Q: What does r²SCAN+rVV10 give for Ag3PSe4 (space group #121)?
A: The volume is 25 Å³ per atom.

Task: estimate the PBEsol+DMFT at 600 K, paramagnetic result for VPS3 (space group #12) (double counting: following, kelvin: 600).
Answer: gap of the paramagnet by DMFT 1.5 eV, paramagnet's largest lasting local moment along one axis by DMFT 2.9 μB and largest instantaneous local moment along one axis by DMFT 3.04 μB

Q: What does PBE0 give for NaLuHgF6 (space group #190)?
A: The net moment is 0.0 μB per atom.

Q: What does GGA-PBE give for Tl3SbS3 (space group R3m)?
A: The density is 6.55 g/cm³, the energy above competing phases is 49 meV/atom and the cohesive energy is 2.86 eV/atom.

Q: What does GGA-PBE give for CeRh4In3 (space group #65)?
A: The volume is 18 Å³ per atom.

Q: What does r²SCAN give for cubic CsPbF3 (space group Pm-3m)?
A: The volume is 23 Å³ per atom.
Experimentally, it has a volume of 21.77 Å³/atom (diffraction).

Q: What does r²SCAN give for LiPd2Sn (space group #225)?
A: The theoretical band gap is 0.0 eV.

Task: estimate the r²SCAN result for NaOsF6 (space group Fm-3m).
Answer: energy of formation -2.3 eV per atom

Q: What does r²SCAN give for BaSc2OF6 (space group #38)?
A: The shear modulus is 45 GPa and the Young's modulus is 114 GPa.

Q: What does vdW-DF-cx give for TlAuSe (space group #63)?
A: The net moment is 0.0 μB per atom.

Task: estimate the r²SCAN result for CaSnGeO5 (space group #15).
Answer: theoretical band gap 3.4 eV

Q: What does GGA-PBE give for Li2PdO3 (space group #12)?
A: The density is 4.99 g/cm³, the energy above competing phases is -114 meV/atom and the cohesive energy is 4.01 eV/atom.